Calculated properties

Crystal & Space group & Method & Bulk modulus [GPa] & experiment \\
\hline
CuTaO3 & R-3c, rhombohedral & r²SCAN & 236 & - \\
Ag3Al & R3 & r²SCAN & 107 & - \\
Sc2HfN2 & R-3m, rhombohedral & GGA-PBEsol & 146 & - \\
Y5SbTe4 & I4/mmm, tetragonal & r2SCAN+rVV10 & 65 & - \\
Ba4CaMn2MoO12 & R3m, rhombohedral & r2SCAN+U & 101 & - \\
Sc3CrC3 & Cmcm & GGA-PBEsol & 149 & - \\
monoclinic Lu2O3 & - & r²SCAN & 171 & Lu2O3 (Ia-3): bulk modulus = 144 GPa (powder, equation of state) \\
Hf2MoIr & Fm-3m & r²SCAN & 201 & - \\
Sr2BiScO6 & P21/c, monoclinic & r²SCAN & 141 & - \\
PrRe4Si2 & Cmmm, orthorhombic & r²SCAN & 177 & - \\
FeSi-type RhGe & - & r²SCAN & 97 & - \\
Ni8Ir3 & C2/m, monoclinic & r²SCAN & 228 & - \\
NbVInC & P-3m1, trigonal & r²SCAN & 157 & - \\
Sr2CuAs2O8 & C2/m, monoclinic & r2SCAN+U & 119 & - \\
HfNi2Si3 & I4/mmm, tetragonal & r²SCAN & 178 & - \\
RbRhP & P4/nmm, tetragonal & r²SCAN & 23 & - \\
Na3AlP2 & Ibam, orthorhombic & r²SCAN & 30 & - \\
antiperovskite Ti3InC & Pm-3m & r²SCAN & 157 & - \\
Nb3Pd & Cmmm & GGA-PBEsol & 196 & - \\
InSb2Te4 & R-3m, rhombohedral & r²SCAN & 25 & - \\
Tb5Ru2Te2 & Cmcm, orthorhombic & r²SCAN & 62 & - \\
SrZnCo(PO4)2 & P-1, triclinic & r2SCAN+U & 89 & - \\
Fe3P & I-4 & r²SCAN & 178 & bulk modulus = 162.1 GPa (single crystal, 300 K, single-crystal XRD in a diamond anvil cell with neon) \\
InSbS3 & Pnma, orthorhombic & r2SCAN+rVV10 & 36 & - \\
calcite CaCO3 & R-3c, rhombohedral & r²SCAN & 83 & bulk modulus = 73.3 GPa (calcite, 298 K, adiabatic, isotropic average) \\
BiGeSbO6 & P312, trigonal & r²SCAN & 159 & - \\
α-cristobalite GeO2 & - & r²SCAN & 20 & GeO2 (rutile, P42/mnm): bulk modulus = 258 GPa (K' fixed at 7) \\
SrTi(AsO4)2 & C2/m, monoclinic & r²SCAN & 64 & - \\
AgGa5Te8 & P-42m, tetragonal & r2SCAN+rVV10 & 36 & - \\
Ti2TaTl & P4/mmm & r²SCAN & 119 & - \\
Mn3Al4 & Immm & r²SCAN & 73 & - \\
SrCu5P2 & R-3m, rhombohedral & r²SCAN & 89 & - \\